DFT results

tetragonal CdMoO6Te (P-42_1m, tetragonal) by r²SCAN+D3(BJ) → volume per atom 13.9 Å³ per atom [measured: volume = 14.05 Å³/atom (diffraction)]
tetragonal Bi4Br3ClO4 (I4mm, tetragonal) by PBE+D3(BJ) → volume per atom 20.4 Å³ per atom
tetragonal Cd4SSeTe2 (P-42m, tetragonal) by DFT (PBEsol) → volume per atom 29.9 Å³ per atom
monoclinic CdO3Sn (C2/m, monoclinic) by DFT (PBEsol) → volume per atom 13.6 Å³ per atom
orthorhombic Ge2NiTi (Pmn2_1, orthorhombic) by DFT (r2SCAN) → volume per atom 14.7 Å³ per atom
InSbSe3 (R3m) by PET-MAD-S 1.6+D3(BJ) (machine-learned potential) → volume per atom 25.8 Å³ per atom
wurtzite InSb by MACE-MPA-0 (machine-learned potential) → volume per atom 36.1 Å³ per atom [measured: InSb (F-43m): volume = 33.98 Å³/atom (diffraction)]
InGaAl2O6 (R3) by vdW-DF-cx → volume per atom 10.0 Å³ per atom